DFT results

PET-MAD-S 1.6 (machine-learned potential) predicts that La3Ag2Zn (space group No. 123) has an atomic volume of 27.0 A^3/atom.
TASK gives CoPdAu2Sn4 (space group No. 12) a density of states N(E) averaged over approximately E_F ± 0.2 eV of 0.455 states/eV per atom.
rev-vdW-DF2 gives the (001) surface of BaSrGe3 (space group No. 63) (film 4.2 angstroms in thickness) a work function φ of 3.02 eV.
PBEsol predicts that the (100) surface of Sc5Fe (space group C2/m) (20.4 Å film) has a theoretical energy gap of 0.00 eV.
HSE06 gives H on the O site in SrCa2TeO6 (space group No. 148) (site fraction 1/18) a theoretical widest band gap in the vicinity of the Fermi level of 2.457 eV, a theoretical energy gap between occupied and unoccupied states of 1.476 eV, a total spin moment per cell of 1 μ_B and a largest local magnetic moment (spin contribution) of 0.139 μ_B.
HSE06 gives the (11-20) surface of ordered Mg0.2Zn0.8S0.8Te0.2 (space group No. 160) (film 7.9 angstroms in thickness) a theoretical energy gap of 2.94 eV.
DD-r²SCANH gives a neutral B-on-N antisite in r-BN (space group R3m) (64-atom cell) (remark: doubtful) a theoretical widest band gap in the vicinity of the Fermi level of 3.565 eV. Measurements on undoped BN (3-layer polytype, R3m) find an optical gap of 5.95 eV (8 K, micro-photoluminescence).
r2SCAN gives Cu4Si2TeSe5 (space group P1) a m_e* of 0.11 m0.
EAM (force field) predicts that Zr4FeAg (space group No. 124) (remark: doubtful: it relaxed to a cell whose proportions differ from the given one's by over 8%) has an elastic stiffness constant C44 of 35.48 GPa, a ν (Hill average) of 0.407, a polycrystalline P-wave velocity of 4.362 km/s, a transverse acoustic velocity v_T in polycrystalline form of 1.725 km/s and a Debye temperature Θ_D from the average sound velocity of 214.9 K.
PBEsol predicts that SnSiCo6Ge4 (space group P6/mmm) has a ΔH_f of -0.29 eV per atom.
PBEsol predicts that O on the N site (next to 2 In, 3 Sc and 1 Y) in Y3Sc2InN6 (space group No. 8) (site fraction 1/12) has a theoretical widest band gap in the vicinity of the Fermi level of 0.634 eV and a theoretical energy gap between occupied and unoccupied states of 0.000 eV.
r2SCAN predicts that Ti substituting for Mo in MoCoNi2Si5 (space group I-4m2) (1 in 5) has a ΔE_sub of -1.81 eV.
MACE-MPA-0 (machine-learned potential) predicts that Al7RhNi6Ag2 (space group No. 121) has a ΔH_f of -0.41 eV per atom.
PET-OMat-S (machine-learned potential) gives As on the P site (next to 3 Mo and 3 Ta) in ordered Ta0.5Nb0.5Mo2P3 (space group No. 187) (site fraction 1/18) a ΔE_sub of 0.92 eV.
HSE06 gives CrV2MoN4 (space group No. 156) a theoretical energy gap of 0.00 eV.
HSE06 predicts that Cu4Mg2SiGeSe4S4 (space group Amm2) has a density of 4.235 g/cm³, an average nearest-neighbour interatomic distance of 2.292 Å, a lattice parameter a of 7.845 Å, a unit-cell edge length b of 7.896 Å, a lattice parameter c of 10.73 Å and a mean interatomic distance between sulfur and its 4 nearest neighbouring atoms of 2.330 Å.